Computed values

crystal; space group; system; functional; remark; result; experiment
InSnSb; P3m1; -; PBEsol; -; elastic Debye temperature 200.2 K; -
RbTlPdF3Br; Pm; -; PBEsol; -; "lowest optical phonon at the zone centre (negative if imaginary) 25.69 cm⁻¹; mean electronic relative permittivity 3.411; long-wavelength refractive index (mean over directions) 1.847"; -
In2Ga3P2As3; Imm2; -; r²SCAN; -; lowest optical phonon at the zone centre (negative if imaginary) 51.49 cm⁻¹; -
TaN; P-62m; -; vdW-DF3-opt2; -; volume 11.4 Å³ per atom; volume 11.34 Å³/atom (diffraction)
CdZn3S3Te; Cm; [100] axis strained uniaxially by +3%; revPBE0; -; volume 24.1 Å³ per atom; -
plumbic oxide; Pnnm; external pressure of 4.5 GPa; r²SCAN; -; volume 13.6 Å³ per atom; PbO2 (P42/mnm) at ambient pressure: volume 13.88 Å³/atom (diffraction)
Mo3Co2Ni; P-6m2; at the lattice parameters of Mo3Ru2Ni; OFR2; doubtful; net magnetic moment 0.23 μB per atom; -
NaCaCdSb; F-43m; -; PET-OMAD-S (machine-learned potential); -; bulk modulus 32 GPa; -
Mo2TiS3Se3; R3; -; HSEsol; -; computed band gap 0.00 eV; -
CaLaZnTaO6; Cm; -; HSE06; doubtful; hole mass (harmonic mean over directions) 0.705 m_e; -
CaPtWO6; P312; -; LDA; -; "hole mass (harmonic mean over directions) 2.122 m_e; shear modulus (Hill average) 45.39 GPa; Young's modulus (Hill average) 120.7 GPa; elastic constant C11 223.0 GPa; elastic constant C12 125.5 GPa"; -
TaRuCoCu; F-43m; -; HSE06; -; computed band gap 0.00 eV; -